Task: estimate the r²SCAN result for trigonal Ca2CdZn3Te6 (P3m1, #156).
Answer: average ε_∞ 6.356 and polarization-averaged long-wavelength refractive index 2.521

Task: estimate the PBEsol result for tetragonal RbKSr2Sb2 (P4mm, #99) (remark: doubtful).
Answer: average ε_∞ 6.257 and polarization-averaged long-wavelength refractive index 2.502

Q: What does PBEsol give for HgPb2ICl3 (Cm)?
A: The average ε_∞ is 5.026 and the polarization-averaged long-wavelength refractive index is 2.242.

Q: What does AM05 give for Rb2TlPO4 (Imm2)?
A: The average ε_∞ is 3.167 and the polarization-averaged long-wavelength refractive index is 1.780.

Q: What does PBEsol give for trigonal Rb2LaAgI6 (P-3m1, #164)?
A: The average ε_∞ is 4.168, the polarization-averaged long-wavelength refractive index is 2.042 and the refractive index difference n_e − n_o is 0.033.

Q: What does PBEsol give for monoclinic Cs6B2SO5 (Pm, #6)?
A: The average ε_∞ is 2.590 and the polarization-averaged long-wavelength refractive index is 1.609.

Task: estimate the r²SCAN result for monoclinic BiSb3O6 (Pc, #7).
Answer: average ε_∞ 4.881 and polarization-averaged long-wavelength refractive index 2.209

Q: What does PBEsol give for orthorhombic MgCdZn2O4 (Pmm2, #25) (remark: doubtful)?
A: The average ε_∞ is 5.144, the directionally averaged lattice thermal conductivity κ_L at 300 K is 13.88 W/m-K, the average lattice thermal conductivity of the isotopically pure crystal at 300 K is 14.58 W/m-K and the polarization-averaged long-wavelength refractive index is 2.268.

Task: estimate the r²SCAN+D4 result for hexagonal AuLaO2 (P6_3/mmc, #194) (remark: doubtful).
Answer: average ε_∞ 7.140 and polarization-averaged long-wavelength refractive index 2.672

Task: estimate the PBEsol result for Zn3Se2Te (Imm2) (-1.5% biaxial strain in the (001) plane) (remark: doubtful).
Answer: average ε_∞ 8.068 and polarization-averaged long-wavelength refractive index 2.840

Q: What does PBEsol give for orthorhombic BeCdO2 (Pmn2_1, #31) (remark: doubtful)?
A: The average ε_∞ is 5.016 and the polarization-averaged long-wavelength refractive index is 2.240.

Q: What does HLE16 give for cubic Zn4SiGeO8 (F-43m, #216)?
A: The average ε_∞ is 3.348, the polarization-averaged long-wavelength refractive index is 1.830 and the refractive index difference n_e − n_o is 0.000.

Q: What does r²SCAN+D3(BJ) give for orthorhombic Y2OS2 (Ibam, #72)?
A: The average ε_∞ is 5.763 and the polarization-averaged long-wavelength refractive index is 2.401.

Q: What does AK13 give for trigonal In5ScN6 (P31m, #157)?
A: The average ε_∞ is 6.390 and the polarization-averaged long-wavelength refractive index is 2.528.

Task: estimate the PBEsol result for Ag2ZnSiS2TeSe (P1) (remark: doubtful).
Answer: average ε_∞ 8.665 and polarization-averaged long-wavelength refractive index 2.944

Q: What does r²SCAN give for trigonal Cs3YNb2O8 (P-3m1, #164)?
A: The average ε_∞ is 3.161, the polarization-averaged long-wavelength refractive index is 1.778 and the refractive index difference n_e − n_o is -0.012.

Q: What does PBEsol+U give for zinc-blende ZnTe (+3% shear deformation between [001] and [110]) (remark: doubtful)?
A: The average ε_∞ is 8.865 and the polarization-averaged long-wavelength refractive index is 2.977.
Experiment gives unstrained ZnTe (F-43m) an electronic permittivity of 7.28 and a refractive index of 3.1 (300 K, near band gap, long-wavelength side).

Task: estimate the PBEsol result for rhombohedral Mg3CdTeS3 (R3m, #160).
Answer: average ε_∞ 5.114, polarization-averaged long-wavelength refractive index 2.261 and refractive index difference n_e − n_o 0.028

Q: What does PBEsol give for tetragonal Rb2KTcO4 (I-4, #82) (under 2.5 GPa) (remark: doubtful)?
A: The average ε_∞ is 3.535 and the polarization-averaged long-wavelength refractive index is 1.880.

Task: estimate the PBEsol result for tetragonal Rb2TeBr5Cl (I4, #79).
Answer: average ε_∞ 4.064, polarization-averaged long-wavelength refractive index 2.016 and refractive index difference n_e − n_o -0.079

Q: What does PBEsol give for monoclinic Au2Ga2SeS3 (Cm, #8)?
A: The average ε_∞ is 7.328 and the polarization-averaged long-wavelength refractive index is 2.707.

Task: estimate the r²SCAN+D3(BJ)-ATM result for orthorhombic Al4NP2As (Pmm2, #25) (remark: doubtful).
Answer: average ε_∞ 7.702 and polarization-averaged long-wavelength refractive index 2.775

Q: What does AM05 give for tetragonal CsRbGa2O4 (I-4, #82)?
A: The average ε_∞ is 3.377, the polarization-averaged long-wavelength refractive index is 1.838 and the refractive index difference n_e − n_o is -0.022.

Task: estimate the PBEsol result for tetragonal RbK2CuSe2 (I4/mmm, #139).
Answer: average ε_∞ 3.516, optical absorption threshold at 10 per micron 3.041 eV, reflectivity R(λ = 589 nm) 14.40 %, real part of the complex refractive index at 589 nm 2.223, extinction coefficient at 589 nm 0.024 and real part of the complex refractive index at 193 nm 1.290